NbGeP (space group P4/nmm)
functional: PBEsol+DMFT
largest lasting magnetic moment of any d shell in the paramagnetic regime: 0.072 μB
largest instantaneous d-shell magnetic moment: 1.704 μB
mass enhancement factor: 1.058

NbV2Si6 (space group C222)
functional: PET-OMat-S (machine-learned potential)
G_Hill: 126.0 GPa
Hill-averaged Young's modulus: 303.6 GPa
isotropic Poisson ratio (VRH): 0.205
polycrystalline P-wave velocity: 8.280 km/s
aggregate shear-wave velocity VS: 5.043 km/s
Debye temperature from elastic constants: 695.9 K

InAlBAs3 (space group Pmn21)
functional: TASK
directionally averaged hole effective mass (harmonic mean): 0.173 mₑ

infinite-layer SrCuO2 (space group P4/mmm), +1.5% uniaxial strain along [100]
functional: HSEsol
calculated band-gap energy: 0.0 eV
lab value: SrCuO2 (Cmcm): optical gap = 1.42 eV (roughly, for light polarised along the Cu–O chains, at 300 K, by optical absorption and photoreflectance, on a single crystal)